DFT results

| Formula | Symmetry | System | Theory | Remark | Result | measured |
|---|---|---|---|---|---|---|
| cubic ZrO₂ | - | under 8 GPa | rigid-ion Morse (force field) | - | atomic volume 10.7 A^3/atom | ZrO2 (Fm-3m) at ambient pressure: volume = 11.34 Å³/atom (diffraction) |
| zinc gallium aluminum oxide Zn₆GaAl₃O₁₂ | Cm | -1% equibiaxial strain in (001) | r2SCAN | - | longest center-to-vertex distance in the Al coordination polyhedron 2.051 Å; out-of-plane strain normal to (001) 1.210 % | - |
| SnGe6Si | R3m | +2% biaxial strain in the (11-20) plane | PET-OMAD-S (machine-learned potential) | - | strain energy per atom 7.464 meV/atom; direction-averaged in-plane stress σ_ip (positive for tension) 2.450 GPa | - |
| Cu₂CoSiS₄ | I4̄2m | - | optB88-vdW | - | computed E_g 0.00 eV | - |
| TiSnS4 | Pc | - | PBE | doubtful: it relaxed to a cell whose proportions differ from the given one's by over 8% | atomic volume 21.4 A^3/atom | - |
| Sc₂GeSb₂Se₇ | P3̄m1 | under biaxial strain of +1.5% in the (0001) plane, other dimensions fixed | rev-vdW-DF2 | - | strain energy per atom 3.732 meV/atom; direction-averaged in-plane stress σ_ip (positive for tension) 1.582 GPa | - |
| AlB2-type TaB₂ | - | - | MACE-MPA-0 (machine-learned potential) | - | atomic volume 9.2 A^3/atom | volume = 8.93 Å³/atom (diffraction) |
| Nb₂RuCo intermetallic | P4/mmm | - | PBEsol | not the ground state | near-Fermi-level density of states (DOS, window half-width ≈ 0.2 eV) 1.094 states/eV per atom; Fermi velocity averaged over the Fermi surface 2.851 10⁵ m/s; electron spin polarization in an energy window around E_F -7.07 %; Voigt–Reuss–Hill shear modulus 47.37 GPa; polycrystalline Young's modulus (Hill) 132.9 GPa; c11 282.4 GPa | - |